Computed values

Calculations on trigonal RuSrTeO$_{6}$ (P312, #149) with GGA-PBEsol yield an atomic volume of 14.1 Å^3/atom.
With SCAN+rVV10, we obtain for orthorhombic zirconium pentatelluride (Cmcm, #63) (biaxial ε$_{∥}$ = -1%, (001) plane) an atomic volume of 33.1 Å^3/atom.
Calculations on chalcopyrite TlCuTe$_{2}$ with MACE-MPA-0 (machine-learned potential) yield an atomic volume of 32.3 Å^3/atom.
Calculations on Ti3GaN2 (P63/mmc) (at 7.5 GPa) with GGA-PBEsol yield an atomic volume of 11.1 Å^3/atom.
Calculations on CuIn3 (P3m1) with PET-MAD-S 1.6 (machine-learned potential) yield an atomic volume of 21.9 Å^3/atom.
Calculations on SrZrTeO6 (P312) with r²SCAN yield an atomic volume of 14.9 Å^3/atom.
Calculations on nevskite (BiSe) (P-3m1) (-1.5% uniaxial strain along [1-100]) with SevenNet-l3i5+D3(BJ) (machine-learned potential) yield an atomic volume of 29.1 Å^3/atom. In the lab, unstrained BiSe (Fm-3m) shows a volume of 26.87 Å³/atom (diffraction).
With CHGNet 0.3.0 (machine-learned potential), we obtain for rhombohedral Zr$_{4}$SiN$_{5}$ (R$\bar{3}$m, #166) (under 6 GPa) an atomic volume of 11.1 Å^3/atom.
Calculations on BaLa2Nb2O9 (I4/mmm) with PET-MAD-S 1.6+D3(BJ) (machine-learned potential) yield an atomic volume of 13.9 Å^3/atom.
Calculations on hexagonal titanium carbide (P6$_{3}$/mmc, #194) (under 8 GPa) with PET-OMAD-S (machine-learned potential) yield an atomic volume of 10.2 Å^3/atom. As measured, TiC (Fm-3m) at ambient pressure has a volume of 10.13 Å³/atom (diffraction).
Calculations on rhombohedral Sn$_{4}$CuPd$_{2}$ (R$\bar{3}$m, #166) with PET-MAD-S 1.6 (machine-learned potential) yield an atomic volume of 20.9 Å^3/atom.
With MACE-MPA-0 (machine-learned potential), we obtain for rhombohedral Al$_{3}$In$_{4}$As$_{4}$P$_{3}$ (R3m, #160) an atomic volume of 25.5 Å^3/atom.
With HSE, we obtain for orthorhombic Ag$_{2}$Nb (Immm, #71) an atomic volume of 17.2 Å^3/atom.
Calculations on CaCo2Ge2 (I4/mmm) with PET-OMat-S (machine-learned potential) yield an atomic volume of 16.4 Å^3/atom.
Calculations on cubic GaCuPtSc (F$\bar{4}$3m, #216) with HSE yield an atomic volume of 15.6 Å^3/atom.
With LDA, we obtain for tetragonal CrCs$_{4}$Se$_{4}$ (I$\bar{4}$2m, #121) an atomic volume of 36.6 Å^3/atom.
Calculations on orthorhombic InHgPdPt (Pmmm, #47) (under 12 GPa) with GGA-PBEsol yield an atomic volume of 16.1 Å^3/atom.
With r²SCAN+rVV10, we obtain for orthorhombic cadmium ferrite (Imma, #74) an atomic volume of 11.5 Å^3/atom.
Calculations on tetragonal cesium tetrafluoromanganate(II) (I4/mmm, #139) with WC yield an atomic volume of 18.8 Å^3/atom.
With optPBE-vdW, we obtain for monoclinic Te$_{2}$PtS$_{6}$ (C2/m, #12) (+0.75% axial strain in the [010] direction) an atomic volume of 24.7 Å^3/atom.
With PET-OMat-S (machine-learned potential), we obtain for trigonal Al$_{2}$Ni$_{7}$ (P$\bar{3}$m1, #164) an atomic volume of 11.2 Å^3/atom.
With r²SCAN, we obtain for SnTiSe4 (P-42c) (at 1.5 GPa) an atomic volume of 28.1 Å^3/atom.
With r²SCAN+rVV10, we obtain for monoclinic Sn$_{2}$H$_{2}$Cl$_{4}$ (P2$_{1}$/c, #14) (under 0.5 GPa) an atomic volume of 23.5 Å^3/atom.
With HSE, we obtain for monoclinic HgAu$_{2}$SiS$_{3}$Se (Cm, #8) (remark: doubtful: it relaxed to a cell whose proportions differ from the given one's by over 8%) an atomic volume of 25.1 Å^3/atom.